* Heusler AlRu2Nb: PBEsol E_form -0.64 eV per atom
* zinc-blende BeS, at 3 GPa: r2SCAN+D3(BJ) hole effective mass (harmonic mean over directions) 0.457 m₀
* rock-salt HfC, at 4 GPa: r2SCAN DOS within ~0.2 eV of EF 0.121 states/eV per atom, isotropically averaged Drude plasma energy 3.680 eV, ρ × λ (directional average) 27.74 10⁻¹⁶ Ω m²
* brucite MgH2O2 (P-3m1, no. 164), at 3 GPa: GW (G₀W₀@PBE) calculated minimum direct energy gap 7.883 eV
* NaCsF2 (P4/mmm, no. 123): PBE volume 22.8 Å^3/atom
* half-Heusler SnNiHf (F-43m, no. 216): GW (G₀W₀@PBE) (remark: doubtful: the step to a band edge, which was taken from another method's bands, may not hold here) calculated Eg 0.94 eV [measured: band gap = 0.22 eV (half-Heusler, approximate, undoped)]
* RuMo3N4 (P-6m2): PBEsol (remark: without LO-TO splitting) ω_max(Γ) 604 1/cm
* cubic Rb2Se: HSE06 calculated Eg 2.75 eV
* omega-Ti, -0.5% uniaxial strain along [1-100]: PET-OMAD-S (machine-learned potential) volume 16.4 Å^3/atom [measured: unstrained Ti (P63/mmc): volume = 17.64 Å³/atom (diffraction)]
* W3Ta (Pm-3m, no. 221), on the lattice of TaCo3: MACE-MPA-0 (machine-learned potential) (remark: without LO-TO splitting) ω_max(Γ) 303 1/cm
* HfZrV2N4 (Cmmm): PET-OMat-S (machine-learned potential) (remark: not the ground state) Hill-averaged shear modulus GH 134.9 GPa, Hill-averaged Young's modulus 340.9 GPa, VRH Poisson's ratio 0.263, isotropic aggregate VP 7.095 km/s, polycrystalline shear wave velocity 4.022 km/s, Debye temperature from elastic constants 605.3 K
* layered RhLiO2, -0.8% uniaxial strain along [11-20]: PET-OMat-S (machine-learned potential) volume 9.6 Å^3/atom
* NbVCO (P3m1, no. 156): PET-MAD-S 1.6 (machine-learned potential) bulk modulus 253 GPa
* VN (P-62m, no. 189), on the lattice of TaN: vdW-DF-cx (remark: doubtful) DOS within ~0.2 eV of EF 0.419 states/eV per atom
* ScInN2 (P3m1): PBEsol E_form -0.89 eV per atom
* GaCaO (P4/nmm, no. 129): BLYP (remark: doubtful: it relaxed to a cell whose proportions differ from the given one's by over 8%) volume 18.7 Å^3/atom
* zinc-blende InP (F-43m), at 6 GPa: rSCAN volume 23.9 Å^3/atom [measured: InP (F-43m) at ambient pressure: volume = 25.41 Å³/atom (diffraction)]
* K2Te (Fm-3m): PET-OMAD-S (machine-learned potential) Hill-averaged shear modulus GH 6.66 GPa, Hill-averaged Young's modulus 17.02 GPa, elastic stiffness coefficient c11 22.25 GPa, elastic stiffness coefficient c12 7.98 GPa, elastic stiffness coefficient c44 6.37 GPa, VRH Poisson's ratio 0.277
* cubic BaF2, at 8 GPa: PET-OMAD-S (machine-learned potential) isotropic aggregate VP 4.693 km/s, polycrystalline shear wave velocity 1.845 km/s, Debye temperature from elastic constants 239.6 K [measured: BaF2 (fluorite, Fm-3m) at ambient pressure: longitudinal speed of sound = 4.35 km/s (polycrystal), transverse speed of sound = 2.28 km/s (polycrystal), Debye temperature = 280.8 K (298 K, from elastic constants, from room-temperature elastic constants)]
* V (Im-3m): PBEsol (remark: doubtful) electron-phonon interaction constant lambda 1.679 [measured: electron–phonon coupling constant = 0.6 (empirical, from tunnelling or Tc measurements)]
* KO3Br (R3m, no. 160), +3.6% biaxial strain in the (0001) plane, other dimensions held: LDA conduction-band effective mass 0.61 m₀
* IrCuAl2 (P4/mmm): r2SCAN volume 13.2 Å^3/atom
* GaAl2N3 (I4/mmm, no. 139), on the lattice of Sc2GaN3: r2SCAN mean nearest-neighbour (NN) spacing 2.148 Å, mean distance between the aluminum site and the 6 closest atoms 2.208 Å
* B1 MgS, +1% uniaxial strain along [001]: SevenNet-0 (machine-learned potential) volume 17.9 Å^3/atom [measured: unstrained MgS (Fm-3m): volume = 17.61 Å³/atom (diffraction)]